Calculated properties

| Formula | Space group | System | Theory | Remark | Result | experiment |
|---|---|---|---|---|---|---|
| rhombohedral In5PAs4 | R3m, No. 160 | - | PBE+D3(BJ) | doubtful | elastic constant C44 21.69 GPa; ν (Hill average) 0.319; Vickers hardness HV from an empirical formula 3.602 GPa; vL (polycrystal) 4.108 km/s; vt (polycrystal) 2.118 km/s; Debye temperature from elastic constants 231.8 K | - |
| FeCoPd | P3m1 | - | EAM (force field) | - | elastic constant C44 46.97 GPa; ν (Hill average) 0.356; vL (polycrystal) 4.942 km/s; vt (polycrystal) 2.339 km/s; Debye temperature from elastic constants 335.9 K | - |
| rhombohedral Co3Sn2Te2 | R-3m, No. 166 | - | SevenNet-0 (machine-learned potential) | - | elastic constant C44 52.71 GPa; ν (Hill average) 0.350; vL (polycrystal) 4.457 km/s; vt (polycrystal) 2.142 km/s; Debye temperature from elastic constants 269.9 K | - |
| rutile germanium oxide | P42/mnm, No. 136 | - | LDA | - | elastic constant C44 148.3 GPa; ν (Hill average) 0.276; vL (polycrystal) 8.470 km/s; vt (polycrystal) 4.710 km/s; Debye temperature from elastic constants 740.1 K | C44 = 161.5 GPa (single crystal, ultrasonics), Poisson's ratio = 0.256 (rutile, 293 K, Hill average of single-crystal elastic constants, ultrasonic pulse), longitudinal speed of sound = 8.56 km/s (rutile, 298 K), transverse speed of sound = 4.85 km/s (rutile, polycrystal), Debye temperature = 870 K (tetragonal) |
| tetragonal Ge3C | P-4m2, No. 115 | - | LDA | - | elastic constant C44 93.31 GPa; ν (Hill average) 0.218; Vickers hardness HV from an empirical formula 12.07 GPa; vL (polycrystal) 6.107 km/s; vt (polycrystal) 3.667 km/s; Debye temperature from elastic constants 478.8 K | - |
| Ga4TeSeS2 | P3m1 | - | MACE-MPA-0+D3(BJ) (machine-learned potential) | - | elastic constant C44 13.72 GPa; ν (Hill average) 0.250 | - |
| cubic lanthanum mononitride | Fm-3m, No. 225 | cell parameters taken from InN | GGA-PBE | - | elastic constant C44 17.23 GPa; ν (Hill average) 0.420 | - |
| cubic PbRuO3 | Pm-3m, No. 221 | - | r²SCAN | - | elastic constant C44 68.25 GPa; largest single-site spin moment (m_max) 1.172 Bohr magnetons; ν (Hill average) 0.304; vL (polycrystal) 5.612 km/s; vt (polycrystal) 2.978 km/s; Debye temperature from elastic constants 427.6 K | - |
| palladium | - | - | optB88-vdW | - | elastic constant C44 66.15 GPa; ν (Hill average) 0.391; vL (polycrystal) 4.404 km/s; vt (polycrystal) 1.863 km/s; Debye temperature from elastic constants 252.7 K | C44 = 71.73 GPa (single crystal, 300 K), Poisson's ratio = 0.3893 (cubic, 298 K), longitudinal speed of sound = 4372 m/s (polycrystal, 293 K), transverse speed of sound = 1900 m/s (fcc), Debye temperature = 275 K (from elastic constants, elastic constants extrapolated to 0 K) |
| B2 AuCd | - | - | LDA | - | elastic constant C44 55.11 GPa; ν (Hill average) 0.439 | C44 = 43.9 GPa (bcc, single crystal, ordered) |
| hexagonal Co2MoVP4 | P-6m2, No. 187 | - | MACE-MPA-0 (machine-learned potential) | - | elastic constant C44 145.3 GPa | - |
| Fe3Co2Pd | P-3m1 | - | EAM (force field) | - | elastic constant C44 54.13 GPa; ν (Hill average) 0.348; vL (polycrystal) 5.433 km/s; vt (polycrystal) 2.623 km/s; Debye temperature from elastic constants 383.9 K | - |